{"compound": "tetragonal WRu2Ga", "space_group": "P4/mmm", "method": "vdW-DF-cx", "ΔHf [eV atom⁻¹]": -0.16}
{"compound": "monoclinic TlRbK2Cl4", "space_group": "P2/m", "method": "HSE", "average distance from the Tl site to its 6 nearest neighbors [Å]": 3.268}
{"compound": "tetragonal Hf2NbGa2", "space_group": "P4/mbm", "method": "HSE", "calculated E_gap [eV]": 0.00}
{"compound": "orthorhombic Sc4SnSe3", "space_group": "Cmmm", "system": "ε_biax = -1.5% in the (010) plane", "method": "HSE", "calculated E_gap [eV]": 0.00}
{"compound": "orthorhombic BaYAgSe3", "space_group": "Cmcm", "system": "ε_biax = +1% in the (001) plane", "method": "HSE", "calculated E_gap [eV]": 2.17}
{"compound": "monoclinic Fe3CoPt4", "space_group": "C2/m", "method": "GGA-PBEsol", "mean atomic volume [Å³/atom]": 13.3}
{"compound": "Ruddlesden-Popper Ba2SnO4", "method": "GGA-PBEsol", "C33 [GPa]": 203.5, "C44 [GPa]": 42.82, "Voigt-Reuss-Hill Poisson ratio ν_VRH": 0.286, "longitudinal sound velocity vl (polycrystalline) [km s⁻¹]": 5.218, "transverse wave speed cT in a polycrystalline solid [km s⁻¹]": 2.854, "Debye temperature from elastic constants [K]": 374.5}
{"compound": "monoclinic YCuGa", "space_group": "C2/m", "method": "GGA-PBEsol", "mean atomic volume [Å³/atom]": 18.3}
{"compound": "monoclinic FeOBr", "space_group": "P2/c", "method": "LDA", "net magnetization [μB per atom]": 0.00}
{"compound": "orthorhombic TaMoAuAl5", "space_group": "Pmm2", "method": "PET-MAD-S 1.6 (machine-learned potential)", "shear modulus (VRH average) [GPa]": 92.97, "VRH Young's modulus [GPa]": 228.3, "Voigt-Reuss-Hill Poisson ratio ν_VRH": 0.228, "longitudinal sound velocity vl (polycrystalline) [km s⁻¹]": 5.683, "transverse wave speed cT in a polycrystalline solid [km s⁻¹]": 3.373, "Debye temperature from elastic constants [K]": 446.4}
{"compound": "PbHgZnTe3", "space_group": "I4mm", "method": "r²SCAN", "ΔHf [eV atom⁻¹]": -0.19}
{"compound": "Cd3BeS3Se", "space_group": "P4/mmm", "method": "LDA", "D(E) averaged from about 0.2 eV below to about 0.2 eV above EF [states/eV per atom]": 0.161}
{"compound": "cubic ScIrCoGe", "space_group": "F-43m", "method": "GGA-PBEsol", "mean atomic volume [Å³/atom]": 14.0}
{"compound": "LiAcFeH6", "space_group": "P3m1", "system": "-1.5% uniaxial strain along [0001]", "method": "HSE", "mean atomic volume [Å³/atom]": 9.8}
{"compound": "trigonal Bi2Te3", "space_group": "P-3m1", "system": "ε_biax = -1% in the (0001) plane", "method": "r2SCAN+D3(BJ)", "mean atomic volume [Å³/atom]": 35.2, "measured": "unstrained Bi2Te3 (R-3m): volume = 33.95 Å³/atom (diffraction)"}
{"compound": "orthorhombic Mo2RhPt", "space_group": "Cmmm", "method": "MACE-MPA-0 (machine-learned potential)", "shear modulus (VRH average) [GPa]": 151.7, "VRH Young's modulus [GPa]": 386.7, "Voigt-Reuss-Hill Poisson ratio ν_VRH": 0.275, "longitudinal sound velocity vl (polycrystalline) [km s⁻¹]": 6.024, "transverse wave speed cT in a polycrystalline solid [km s⁻¹]": 3.358, "Debye temperature from elastic constants [K]": 450.2}
{"compound": "cubic LiPbBr3", "space_group": "Pm-3m", "method": "GGA-PBEsol", "directionally averaged hole effective mass (harmonic mean) [m₀]": 0.125, "shear modulus (VRH average) [GPa]": 6.59, "VRH Young's modulus [GPa]": 17.92, "C11 [GPa]": 52.79, "C12 [GPa]": 5.57}
{"compound": "cubic BaTaO3", "space_group": "Pm-3m", "method": "SevenNet-0 (machine-learned potential)", "mean atomic volume [Å³/atom]": 14.2}
{"compound": "La2InO2", "space_group": "I4/mmm", "system": "+0.8% biaxial strain in the (001) plane", "method": "HSEsol", "calculated E_gap [eV]": 0.00}
{"compound": "BaCaSnBiO6", "space_group": "F-43m", "system": "on the lattice of BaSrSnBiO6", "method": "r2SCAN-L", "D(E) averaged from about 0.2 eV below to about 0.2 eV above EF [states/eV per atom]": 0.115}
{"compound": "tetragonal BaYbFe4O7", "space_group": "I-4", "method": "GGA-PBEsol", "mean atomic volume [Å³/atom]": 13.3}
{"compound": "trigonal La2CI2", "space_group": "P-3m1", "method": "LDA", "remark": "doubtful: the gap is so narrow that the bands may be inverted", "me* [m₀]": 0.49}
{"compound": "Rh3Co", "space_group": "P63/mmc", "method": "r2SCAN-L", "D(E) averaged from about 0.2 eV below to about 0.2 eV above EF [states/eV per atom]": 1.006, "spin polarization near EF [%]": -11.85, "maximum local spin moment [μ_B]": 2.015}
{"compound": "trigonal Ca3Mg2Au2P4", "space_group": "P-3m1", "method": "MACE-MPA-0+D3(BJ) (machine-learned potential)", "shear modulus (VRH average) [GPa]": 40.17, "VRH Young's modulus [GPa]": 103.7, "C11 [GPa]": 152.9, "C12 [GPa]": 76.80, "C13 [GPa]": 48.02, "C33 [GPa]": 109.3}